Calculated properties

compound & symmetry & case & functional & calculated E_gap [eV] & lab value \\
\hline
Ca8Co & Fm-3m & ε_[110] = -0.75%, uniaxial & HSE12s & 0.00 & - \\
Sr2Cu2O5 & Pbam & [001] axis strained by -3%, remaining dimensions unchanged & AM05 & 0.00 & - \\
C10H10O4S2 & P-1 & at 2 GPa & HSE06+D3 & 3.75 & - \\
LaYNi4Ga2 & P-6m2 & +3.6% biaxial strain in the (0001) plane, other dimensions held & r²SCAN & 0.00 & - \\
C6H8Br4Hg2N2 & P-1 & lattice fixed to that of C6H8Cl4Hg2N2 & r2SCAN+D4 & 2.46 & - \\
RuAu4Cu3 & Pmmm & - & HSE & 0.00 & - \\
icosahedral boron arsenide (B6As) & - & - & r²SCAN & 2.88 & band gap 3.37 eV (294 K, photoluminescence) \\
Zr3C2N & Immm & - & OFR2 & 0.00 & - \\
C4N5Te3 & P-1 & - & vdW-DF2 & 0.00 & - \\
HfAg5 & P4/mmm & - & TM & 0.00 & - \\
SiBi4Te7 & P-3m1 & - & HSE & 0.92 & - \\
BaSrP2O6 & Cm & - & HSE & 1.43 & - \\